Computed values

1. rutile SnO2 (P42/mnm): GW (G0W0@PBE) calculated minimum direct band gap 1.755 eV [expt.: band gap = 3.6 eV (tetragonal)]
2. HfO6SnSr2 (I4/m): DFT (r2SCAN) formation enthalpy -3.08 eV/atom
3. C5Ti4W (R-3m), -1% uniaxial strain along [0001]: SevenNet-0 (machine-learned potential) atomic volume 10.2 Å^3/atom
4. hawleyite (cadmium sulphide), -1.5% biaxial strain in the (110) plane: B3PW91 calculated minimum direct band gap 2.319 eV [expt.: unstrained CdS (sphalerite, F-43m): band gap = 2.42 eV (298 K)]
5. FeNi2O3 (P-3m1): DFT (PBE) (remark: not the ground state) density of states N(E) averaged over approximately EF ± 0.2 eV 0.817 states/eV per atom, spin polarisation in the vicinity of the Fermi level -51.78 %, largest local magnetic moment (spin contribution) 3.628 μB
6. Au2Cl3Cs (Cmcm): optB88-vdW (remark: doubtful: it includes the strain energy of another functional's geometry) formation enthalpy -0.83 eV/atom
7. ordered Hf0.5Zr0.5GeO4 (Pm): SCAN hole effective mass (harmonic mean over directions) 2.354 m0
8. AlAsIn2Sb2 (P3m1): PET-OMat-S (machine-learned potential) frequency of the lowest Γ-point optical mode (negative values denote imaginary frequencies) 34.46 1/cm
9. Co2Ta (I4/mmm), at 9 GPa: PET-OMat-S (machine-learned potential) atomic volume 12.7 Å^3/atom [expt.: Co2Ta (Fd-3m) at ambient pressure: volume = 12.59 Å³/atom (diffraction)]
10. 1T-TaS2 (P-3m1), -0.5% uniaxial strain along [1-100]: PBE+D3(BJ) (remark: without LO-TO splitting) top zone-centre optical mode 377 1/cm [expt.: unstrained TaS2 (2H, P63/mmc): highest zone-centre phonon = 404 cm⁻¹ (single crystal, 300 K, Raman spectroscopy)]
11. Pb4S2SeTe (Pm), +0.75% biaxial strain in the (100) plane: rev-vdW-DF2 a-axis lattice constant 4.357 Å, b-axis lattice constant 4.389 Å, cell length c 12.49 Å, ρ 7.644 g/cm³, average nearest-neighbor distance 2.935 Å, minimum first-shell coordination distance d_min of S 2.848 Å
12. half-Heusler lanthanum platinum bismuthide: DFT (PBEsol) (remark: without LO-TO splitting) top zone-centre optical mode 135 1/cm
13. W3TaS5Se3 (P3m1), on the lattice of W3VS5Se3: rev-vdW-DF2 density of states N(E) averaged over approximately EF ± 0.4 eV 0.232 states/eV per atom
14. KAs4O6I (P6/mmm), +1.5% biaxial strain in the (0001) plane: HSE06@PBE calculated minimum direct band gap 3.561 eV
15. AlGa3In2N6 (Pm), -1.5% biaxial strain in the (001) plane: DFT (PBE) strain energy 6.488 meV atom⁻¹, half-trace of the in-plane stress tensor (compression negative) -5.304 GPa
16. Br2CoPd5, sheet: WC net magnetization 0.53 Bohr magnetons per atom
17. lanthanum yttrium oxide (P3m1), +1% biaxial strain in the (0001) plane: PBE0@PBE calculated electronic band gap 6.59 eV
18. AlAu2Sn (P-6m2), -1.5% uniaxial strain along [0001]: WC density of states N(E) averaged over approximately EF ± 0.2 eV 0.287 states/eV per atom, average vF 10.72 10⁵ m/s
19. rhombohedral BiAlO3 (R3c): WC (remark: doubtful: it includes the strain energy of another functional's geometry) formation enthalpy -2.22 eV/atom
20. IrRu (R-3m): DFT (PBEsol) atomic volume 13.7 Å^3/atom
21. mercury chromium sulfide (Fd-3m), +1% uniaxial strain along [001]: DFT (PBEsol) ρ 5.458 g/cm³, average nearest-neighbor distance 2.400 Å, minimum first-shell coordination distance d_min of Hg 2.500 Å, maximum distance from Hg to its first-shell neighbors 2.500 Å, average lateral strain -0.388 % [expt.: unstrained HgCr2S4 (spinel, Fd-3m): density = 5.32 g/cm³]
22. ordered Mg0.25Zn0.75O (Amm2), -1.6% uniaxial strain along [010]: HSE06@PBE calculated electronic band gap 2.98 eV [expt.: Mg0.25Zn0.75O (alloy, P63mc): band gap = 3.83 eV (film, optical absorption)]
23. tetrabromosilane (P-43m): r2SCAN+rVV10 calculated minimum direct band gap 3.970 eV
24. ordered Zn2Ge0.5Si0.5O4 (I-4), +0.75% uniaxial strain along [001]: rigid-ion Morse (force field) strain energy 0.129 meV atom⁻¹, uniaxial stress (+ tensile, − compressive) 0.476 GPa
25. Cd2TiSnO6 (R3), +0.8% biaxial strain in the (0001) plane: PET-MAD-S 1.6 (machine-learned potential) atomic volume 12.5 Å^3/atom
26. TiW (Cmmm), -3% biaxial strain in the (001) plane, other dimensions held: EAM (force field) (remark: without LO-TO splitting) top zone-centre optical mode 308 1/cm
27. NiTiZn2 (Fm-3m): PW91 calculated electronic band gap 0.00 eV
28. Ga3N4Y (R-3m): DFT (PBEsol) calculated minimum direct band gap 0.697 eV
29. 4H-silicon carbide, at 12 GPa, started as P63mc (form 1): DFT (PBEsol) a-axis lattice constant 3.028 Å, cell length c 9.909 Å, ρ 3.385 g/cm³, average nearest-neighbor distance 1.854 Å, shortest distance between silicon and a neighbouring atom 1.853 Å [expt.: SiC (4-layer polytype, P63mc) at ambient pressure: density = 3.21 g/cm³ (ceramic, sintered, mixed 4H/6H, powder with 0.6 wt% O); SiC (4H, P63mc) at ambient pressure: a = 3.073, c = 10.115 Å]
30. CoIn2Sn (P3m1): SevenNet-l3i5 (machine-learned potential) (remark: without LO-TO splitting) top zone-centre optical mode 226 1/cm
31. CuPt-ordered GaP0.5As0.5, +1% biaxial strain in the (0001) plane: DFT (PBEsol) (remark: without LO-TO splitting) top zone-centre optical mode 348 1/cm
32. Cd4PTe2Br (Pmm2): DFT (PBE) VRH shear modulus G 9.31 GPa, E_Hill 24.97 GPa